First-principles data

When ordered In0.5Ga0.5P in No. 156 (+2.4% (0001) biaxial strain) is calculated with DFT (PBEsol) (remark: without LO-TO splitting), the highest zone-center phonon is 344 cm⁻¹. When unstrained In0.5Ga0.5P (alloy, F-43m) is measured, the highest zone-centre phonon is 372 cm⁻¹ (infrared transmission). When the scandium indium nitride Sc2InN3 in No. 164 (-2% axial strain in the [0001] direction) is calculated with DFT (r2SCAN) (remark: without LO-TO splitting), the highest zone-center phonon is 640 cm⁻¹. When niobium arsenide in No. 109 (in the unit cell of NbP) is calculated with DFT (PBE) (remark: without LO-TO splitting), the highest zone-center phonon is 312 cm⁻¹. Experimentally, unstrained NbAs (non-centrosymmetric body-centred tetragonal (NbAs type), I41md) has a highest zone-centre phonon of 268.2 cm⁻¹ (single crystal, 300 K, polarized micro-Raman). We ran PET-OMAD-S (machine-learned potential) on ordered Ba0.5Sr0.5Mo0.5W0.5O4 in No. 82 (remark: without LO-TO splitting) and found that its highest zone-center phonon is 904 cm⁻¹. We ran EAM (force field) on intermetallic W3Ta4 in No. 160 (remark: doubtful: it relaxed to a cell whose proportions differ from the given one's by over 8%; without LO-TO splitting) and found that its highest zone-center phonon is 154 cm⁻¹. We ran DFT (PBEsol) on ordered Sn0.5GeSi1.5N4 in No. 12 (+2.4% axial strain in the [100] direction) (remark: without LO-TO splitting) and found that its highest zone-center phonon is 837 cm⁻¹. We ran DFT (PBEsol) on rock-salt VC in Fm-3m (remark: without LO-TO splitting) and found that its highest zone-center phonon is 567 cm⁻¹. We ran PET-OMAD-S (machine-learned potential) on HfNb5N6 in Cmmm (remark: without LO-TO splitting) and found that its highest zone-center phonon is 623 cm⁻¹.